| crystal | symmetry | case | theory | remark | result | observed |
|---|---|---|---|---|---|---|
| Hf3P2S3 | No. 189 | (0001) biaxial strain, ε = -1.5% | PBE | - | out-of-plane strain normal to (0001) 0.756 % | - |
| CHf2N2Zr | No. 5 | (001)-plane biaxial strain: +2.4%, cell clamped out of plane | PBE | doubtful | total energy per atom referenced to zero strain 24.67 meV/atom | - |
| O5V2 | No. 14 | - | PET-OMAD-S (machine-learned potential) | - | volume per atom 14 Å³/atom | O5V2 (Pmmn): volume 12.91 Å³/atom (diffraction) |
| WMoSTe3 | Imm2 | -3% biaxial strain in the (010) plane | rev-vdW-DF2 | - | lattice parameter a 3.348 Å; b lattice parameter 28.19 Å; c lattice constant 5.796 Å; theoretical density 8.434 g cm⁻³; mean nearest-neighbor separation 2.615 Å; shortest center-to-vertex distance in the W coordination polyhedron 2.714 Å | - |
| ordered AlP0.75As0.25 | No. 115 | - | PBE | - | directionally averaged hole effective mass (harmonic mean) 0.336 mₑ; Hill shear modulus 45.25 GPa; isotropic Young's modulus in the Voigt–Reuss–Hill (VRH) scheme 113.9 GPa; elastic modulus C11 148.2 GPa; elastic modulus C12 30.68 GPa | - |
| LaMnPS | No. 129 | at a pressure of 4 GPa | LDA | - | magnetic moment per atom 0.4 μ_B/atom | - |
| ordered Na0.5Li0.5S | No. 194 | - | r2SCAN | - | lattice parameter a 4.307 Å; c lattice constant 9.601 Å; theoretical density 2.025 g cm⁻³; mean nearest-neighbor separation 2.471 Å | - |
| PdBr2 | R-3m | - | LDA (VWN) | - | electronic DOS in a window of about ±0.2 eV centered on the Fermi energy 1.602 states/eV per atom; mean carrier speed at the Fermi energy 2.381 10⁵ m/s | - |
| Al2AsSb | R3m | +3% uniaxial strain along [11-20], other dimensions held | PBE | without LO-TO splitting | highest Γ-point phonon frequency 337 cm^-1 | - |
| CGe5Si4Zr2 | No. 156 | - | revPBE | - | electronic DOS in a window of about ±0.4 eV centered on the Fermi energy 0.602 states/eV per atom | - |
| GaIn2Sb3 | No. 119 | - | PET-MAD-S 1.6 (machine-learned potential) | without LO-TO splitting | highest Γ-point phonon frequency 203 cm^-1 | - |
| ordered In0.25Ga0.75As | No. 38 | (001)-plane biaxial strain: +4.5%, cell clamped out of plane | SevenNet-0 (machine-learned potential) | without LO-TO splitting | highest Γ-point phonon frequency 200 cm^-1 | - |
| Bi2SnSr | No. 139 | - | PBEsol | - | E_form -0.4 eV/atom | - |
| CdHgS2 | R3m | -0.5% uniaxial strain along [11-20] | PBE | without LO-TO splitting | highest Γ-point phonon frequency 274 cm^-1 | - |
| Ti3Nb2CN4 | R3m | -2% uniaxial strain along [0001] | PBEsol | - | electronic DOS in a window of about ±0.2 eV centered on the Fermi energy 0.391 states/eV per atom; total energy per atom referenced to zero strain 4.742 meV/atom; σ (uniaxial, tension positive) -6.958 GPa | - |
| P4Si3 | No. 159 | - | RPBE+D3 | - | directionally averaged hole effective mass (harmonic mean) 1.641 mₑ | - |